Computed values

ZnCo2MnO4 [Pmc21] | r2SCAN+U | ΔEf -1.53 eV per atom
V9Os3Ir2B22 [P-6m2], no spin | DFT-r2SCAN | mass per unit volume 8.81 g/cm³ | atomization energy per atom 6.63 eV per atom | N(EF) 0.38 per eV per atom
Ti6Mn9Ga2Si [P-3m1] | DFT-r2SCAN (remark: the magnetic order is undecided) | maximum atomic magnetic moment μ_max 2.85 μ_B | magnetisation μ0M 0.06 T | absolute value of the spin polarization at EF 9 %
calcium carbonate (CaCO3) [P21/c] | DFT-r2SCAN | atomic volume 9.8 A^3/atom; vs experiment: CaCO3 (R-3c): volume = 12.24 Å³/atom (diffraction)
boron diselenide (BSe2) [Pnma], (0 1 1) surface plane | DFT-r2SCAN | surface energy σ 0.03 J/m^2
TiGe2N4 [R-3m] | DFT-r2SCAN | magnetic moment per atom 0.00 μB per atom
Sr2Mo2O5 [Cmmm] | DFT-r2SCAN | mass per unit volume 6.28 g/cm³ | formation energy with respect to competing phases 177 meV atom⁻¹ | atomization energy per atom 5.59 eV per atom | N(EF) 0.20 per eV per atom
Al(AsF6)F2 [C2/m] | DFT-r2SCAN | atomic volume 12.2 A^3/atom
Hf2Al5Ge [P-4m2] | DFT-r2SCAN | ΔEf -0.42 eV per atom
PtV2Te3 [R-3c] | r2SCAN+rVV10 | atomic volume 22.1 A^3/atom
Co5Ni2In11 [P1] | DFT (LDA) | modulus of rigidity 42 GPa | Young's modulus E 112 GPa
Mo3CrC3 [Pmn21] | DFT-r2SCAN | magnetic moment per atom 0.00 μB per atom